Formula  Symmetry  System  Theory  Remark  Result  observed
VNb4C2N3  P-6m2  -2.25% axial strain in the [11-20] direction  r²SCAN  -  mean atomic volume 11 Å³/atom  -
AgAuMg2  Fm-3m  ε_biax = -3% in the (111) plane  PET-OMAD-S (machine-learned potential)  -  mean atomic volume 17 Å³/atom  -
SrCoZn2Al2  Pmma  -  GGA-PBE  -  mean atomic volume 19 Å³/atom  -
SiGe  R-3m  under uniaxial strain of +2% in the [11-20] direction, other dimensions fixed  GFN1-xTB (tight binding)  without LO-TO splitting  highest optical phonon frequency at Γ 379 cm-1  Si0.5Ge0.5 (diamond-type random alloy, Fd-3m): highest zone-centre phonon 490 cm⁻¹ (film, 300 K, Raman scattering)
beta-Zr2N2S  -  +3% axial strain in the [1-100] direction  PET-MAD-S 1.6 (machine-learned potential)  -  energy difference ΔE with respect to the unstrained lattice 6.033 meV per atom; σ (uniaxial, tension positive) 4.577 GPa  -
ZrHf4S10  -  2D form, uniaxial strain εyy = +3%, y in-plane and ⊥ shortest lattice vector  PET-MAD-S 1.6 (machine-learned potential)  -  energy difference ΔE with respect to the unstrained lattice 7.653 meV per atom; uniaxial stress (tension positive) 2.089 N/m  -
Sn2Ni3Sb2  C2/m  ε_biax = +1% in the (100) plane  GGA-PBEsol  -  lattice constant a 12.02 Å; lattice parameter b 4.059 Å; c-axis lattice parameter 5.363 Å; mass density 8.687 g/cm³; mean nearest-neighbour (NN) spacing 2.589 Å; minimum first-shell distance around Sb 2.620 Å  -
K2TaSbO6  P4/mmm  +2% uniaxial strain along [110]  r²SCAN  -  mean transverse normal strain -0.460 %  -
Co4N (tetracobalt nitride)  P-43m  -  revTPSS  -  electronic DOS in a window of about ±0.2 eV centered on the Fermi energy 1.121 states/eV per atom; degree of spin polarisation around EF -38.52 %; maximum atom-resolved spin moment 1.175 μ_B  Co4N (Pm-3m): ordered moment 1.48 μB (film, for Co, 300 K, XMCD)
NiPdCo2Ge4  Pm  -  GGA-PBEsol  -  mean atomic volume 14 Å³/atom  -
Ga2CS  P3m1  -  LDA  -  computed band gap Eg 1.1 eV  -
Ni6GaSn  P-6m2  +1.2% biaxial strain in the (0001) plane  GGA-PBE  -  out-of-plane strain ε⊥ for the (0001) orientation -0.905 %  -
HfZrO4 (HZO)  P-4m2  +3% axial strain in the [110] direction  vdW-DF2  doubtful  mh* (harmonic average over directions) 1.536 m₀  -
Ir2ZnB2  I4/mmm  -2.4% biaxial strain in the (001) plane  GGA-PBE  -  mean atomic volume 11 Å³/atom  unstrained Ir2ZnB2 (I4/mmm): volume 11.08 Å³/atom (diffraction)
WNb2CN2  Imm2  -  SevenNet-l3i5 (machine-learned potential)  -  ω_max(Γ) of the simulation cell 626.8 cm-1; energy difference ΔE with respect to the Amm2 ordered configuration 2.353 meV per atom  -
NbIr3  Pm-3m  at 7.5 GPa  GGA-PBEsol  -  elastic stiffness coefficient c44 290.9 GPa; Poisson's ratio (Voigt–Reuss–Hill average) 0.242; longitudinal sound speed in the polycrystalline material 5.987 km/s; transverse sound velocity vt of the polycrystalline aggregate 3.493 km/s; elastic Debye temperature θD 475.2 K  -